Within r2SCAN, SnGa2CdO6 (P-6m2, No. 187) (P = 9 GPa) is found to have a V/N of 11.9 Å³ per atom. Within PBEsol, Al2GaB3N6 (P3m1, No. 156) is found to have an incompressibility of 251 GPa. Mg4H7F (Amm2, No. 38) was studied in PET-MAD-S 1.6 (machine-learned potential) (remark: without LO-TO splitting), where its highest optical phonon frequency at Γ equals 1515 cm^-1. Within rev-vdW-DF2, Sn3Pb5Se7Te (Pm) is found to have a heat of formation of -0.50 eV per atom. GeSe (F-43m, No. 216) was studied in rev-vdW-DF2, where its heat of formation equals 0.05 eV per atom. In the lab, GeSe (Pnma) shows a formation enthalpy of -50.3 kJ/mol (298.15 K). Within HSE06, PtHfS4 (P2/m, No. 10) is found to have a calculated energy band gap of 1.37 eV. Within MACE-MPA-0 (machine-learned potential), Y2SSe2 (P-6m2, No. 187) is found to have a softest optical mode frequency at q = 0 (negative if unstable) of -51.22 cm^-1. Within PBE, Li8SiGeO8 (Amm2, No. 38) (+1% uniaxial deformation along [010]) is found to have a calculated minimum direct energy gap of 4.411 eV. Within revPBE+D3, InAlO3 (Cm) is found to have a heat of formation of -2.10 eV per atom. NiPd (P-3m1) was studied in PET-OMat-S (machine-learned potential), where its V/N equals 13.2 Å³ per atom. Al3In2CuO8 (Cm, No. 8) (biaxially strained by +1.6% in the (001) plane) was studied in LDA, where its density of states within about 0.4 eV of the Fermi energy equals 0.112 states/eV per atom and its largest local magnetic moment (spin contribution) equals 0.071 μ_B. Within PET-OMat-S (machine-learned potential), W6Cr7 (R-3m) (+1.5% biaxial strain in the (0001) plane) is found to have an elastic strain energy of 6.877 meV atom⁻¹ and an avg. in-plane stress (+ = tension) of 5.242 GPa. Within PET-OMat-S (machine-learned potential), Pt2NCl (P-4m2, No. 115) (biaxially strained by +0.8% in the (001) plane) is found to have a softest optical mode frequency at q = 0 (negative if unstable) of 100.3 cm^-1. Within r2SCAN, beta-K2CO3 (C2/c, No. 15) (+1.5% uniaxial deformation along [010]) is found to have an elastic strain energy of 0.552 meV atom⁻¹ and an applied uniaxial stress (σ > 0 for tension) of 0.853 GPa. Within LDA, AlGaIn2O6 (Cm, No. 8) (under +6.75% shear between [001] and [010]) is found to have a calculated energy band gap of 1.75 eV. Within revPBE, AgIr (P-6m2, No. 187) is found to have a heat of formation of 0.38 eV per atom. Mo2TiHfSi8 (Pm, No. 6) (biaxially strained by +1.6% in the (100) plane) was studied in PBEsol, where its density of states within about 0.4 eV of the Fermi energy equals 0.430 states/eV per atom, its elastic strain energy equals 5.532 meV atom⁻¹ and its avg. in-plane stress (+ = tension) equals 3.796 GPa. Within PBE, AgAuCu2 (Pmm2, No. 25) is found to have a density of states within about 0.2 eV of the Fermi energy of 0.323 states/eV per atom and a mean Fermi speed of 9.109 10⁵ m/s. Within r2SCAN, MnCdLa2O6 (R-3, No. 148) is found to have a largest local magnetic moment (spin contribution) of 2.880 μ_B. Within PBE, alpha-Zn3P2 (P42/nmc) (-3% uniaxial strain along [110]) (remark: doubtful: the gap is so narrow that the bands may be inverted) is found to have an average electron effective mass of 0.19 m_0. Within PBE, rock-salt ZnS (Fm-3m) is found to have a V/N of 16.6 Å³ per atom. Measurements on ZnS (10-layer polytype, P63mc) find a volume of 19.76 Å³/atom (diffraction). Cd5PbS2Se4 (Cm, No. 8) (-0.75% uniaxial deformation along [010]) was studied in PBEsol, where its average electron effective mass equals 0.20 m_0. Within HSE06@PBE, chalcopyrite GaInP2 (biaxially strained by +1.5% in the (001) plane) is found to have a calculated energy band gap of 1.73 eV. Measurements on unstrained Ga0.5In0.5P (alloy, F-43m) find a band gap of 1.92 eV (298 K, totally disordered alloy, near 1:1 Ga:In). Within LDA, InLiO (P4/mmm) (-2.25% biaxial strain in the (001) plane) is found to have a V/N of 12.1 Å³ per atom.